Compound  Space group  Case  Functional  Calculated bandgap [eV]  measured
Na2ZnSn2S6  Fdd2, orthorhombic  on the r2SCAN+rVV10 structure  B3LYP  3.10  band gap 2.71 eV (orthorhombic)
AgAlTe2  I-42d  -  DFT-PBE  1.04  band gap 2.27 eV (chalcopyrite, 300 K)
Ca3Al2Si3O12 garnet  -  -  r2SCANh  6.85  -
Ru2TiGe  Fm-3m, cubic  -  DFT (r2SCAN)  0.07  -
Ca10Ge16B6O51  Pba2, orthorhombic  -  r2SCAN0  6.35  -
Bi7O5F11  C2  on the r2SCAN structure  QSGW  7.27  band gap 4.05 eV (UV-vis diffuse reflectance)
alpha-bismuth tantalate  -  -  DFT (r2SCAN)  3.51  BiTaO4 (phase not stated): band gap 2.7 eV
Na2In2GeSe6  Cc, monoclinic  -  r2SCAN0  3.44  band gap 2.47 eV (monoclinic)